First-principles data

Task: estimate the hybrid DFT (HSE06) result for a Ni-for-Cr substitution in PdCr2Te4 [I4_1/amd] (1 in 8) (remark: doubtful: it includes the strain energy of another functional's geometry).
Answer: substitutional energy 0.3 eV

Q: What does DFT-PBEsol give for a (001) slab of RbNaMgO2 (about 9 Å thick (on the ordered crystal's own axes), with K for the outermost Rb)?
A: The electron affinity (EA) is 1.9 eV.

Q: What does DFT (r2SCAN) give for HfTiAu8Zn6 [Cmmm]?
A: The DOS near E_F (about ±0.4 eV) is 0.425 states/eV per atom and the alloy formation enthalpy from the Cmmm parent compounds TiAu4Zn3 and HfAu4Zn3 is -1.917 meV atom⁻¹.

Task: estimate the r2SCAN+rVV10 result for Cs2MnBr6(111) [Fm-3m] (12.2 Å film).
Answer: total magnetic moment per atom 0.3 μB/atom

Task: estimate the r2SCAN+D3(BJ) result for an As-for-N substitution in AgBC4N4 [P-43m] (1 in 16).
Answer: substitutional energy 2.3 eV

Task: estimate the DFT (r2SCAN) result for a Sc-for-Y substitution in YRhSb [F-43m] (1 in 8).
Answer: DOS near E_F (about ±0.4 eV) 0.845 states/eV per atom

Q: What does DFT (r2SCAN) give for Si substituting for Ge (5-fold site) in Ni2ZrGe2 [P4/nmm] (1 in 16)?
A: The DOS near E_F (about ±0.4 eV) is 0.497 states/eV per atom.

Task: estimate the optPBE-vdW result for NbPt4Pd2(110) [C2/m] (10.7 Å film).
Answer: DOS near E_F (about ±0.2 eV) 0.712 states/eV per atom

Q: What does rVV10 give for a free-standing 2D crystal of Sb2Se3 [P2_1/c] (1 layer)?
A: The harmonic mean of the directional hole effective masses is 0.385 m_0.

Task: estimate the DFT-PBEsol result for Mn6Si3Ge [R3m].
Answer: E_form -0.3 eV per atom

Task: estimate the DFT (r2SCAN) result for a Zr-for-Y substitution in LaY2In9 [P4/mmm] (1 in 4).
Answer: DOS near E_F (about ±0.4 eV) 0.415 states/eV per atom

Task: estimate the optB88-vdW result for a Ta-for-Mg substitution in MgV2O4 [I4_1/amd] (1 in 4) (remark: not the ground state; doubtful: the cells may differ in a second way, such as a distortion that only some of them made, so their differences needn't come from the stated change).
Answer: DOS near E_F (about ±0.4 eV) 0.563 states/eV per atom

Task: estimate the hybrid DFT (HSE06) result for a neutral As vacancy (site 1 of 2) in Ga6AlP5As2 [Cm] (42-atom cell).
Answer: calculated largest spacing between adjacent energy levels near the Fermi level 0.886 eV, calculated gap between the highest occupied and lowest unoccupied levels 0.492 eV, net magnetic moment of the simulation cell (spin only) 1 Bohr magnetons and highest spin moment of any atom 0.193 Bohr magnetons

Task: estimate the hybrid DFT (HSE06) result for LaIn2Sn [P4/mmm].
Answer: DOS near E_F (about ±0.4 eV) 0.421 states/eV per atom

Experimentally, KAg2FeV2O8 (P-3) has a = 5.49, c = 7.243 Å (293 K, powder X-ray diffraction).
Task: estimate the DFT (r2SCAN) result for KAg2FeV2O8 [P-3] (remark: not the ground state).
Answer: a 5.464 Å and c-axis length 7.281 Å

Q: What does DFT (r2SCAN) give for Ba3SrO3 [R3m]?
A: The density is 4.270 g/cm³, the average nearest-neighbor distance is 2.486 Å, the a is 8.413 Å, the c-axis length is 10.42 Å, the average distance d_avg from Ba to the 3 nearest atoms is 2.565 Å and the average distance d_avg from Sr to the 3 nearest atoms is 2.438 Å.

Task: estimate the PET-OMAD-S (machine-learned potential) result for a Ge-for-Al substitution (6-fold site) in Cu2Al3 [P-3m1] (1 in 18).
Answer: substitutional energy 0.9 eV

Q: What does DFT (r2SCAN) give for a neutral native Sc interstitial in MgSc2MoO6 [R3] (40-atom cell, from the pure elements) (remark: doubtful)?
A: The formation energy E_f is -1.7 eV.

Q: What does DFT-PBEsol give for Pt2PdNi6(100) [P4_2/mnm] (3.8 Å film)?
A: The total magnetic moment per atom is 0.7 μB/atom.

Q: What does hybrid DFT (HSE06) give for irarsite (IrAsS) [P2_13]?
A: The bulk modulus is 192 GPa.

Task: estimate the BEEF-vdW result for Ba2Ag3Se2S2(100) [I4/mmm] (7.1 Å film).
Answer: WF 4.8 eV

Q: What does r2SCAN+rVV10 give for an As-for-Ga substitution in chalcopyrite CuGaSe2 (1 in 8)?
A: The substitutional energy is 2.5 eV.

Task: estimate the DFT-PBEsol result for Ni3Cu4(100) [C2/m] (5.4 Å film).
Answer: DOS near E_F (about ±0.2 eV) 1.159 states/eV per atom, spin polarization near the Fermi level -44.27 % and highest spin moment of any atom 0.373 Bohr magnetons

Q: What does WC give for Fe5Co3(100) [I4/mmm] (7.9 Å film)?
A: The DOS near E_F (about ±0.2 eV) is 0.783 states/eV per atom, the spin polarization near the Fermi level is -59.19 % and the highest spin moment of any atom is 2.755 Bohr magnetons.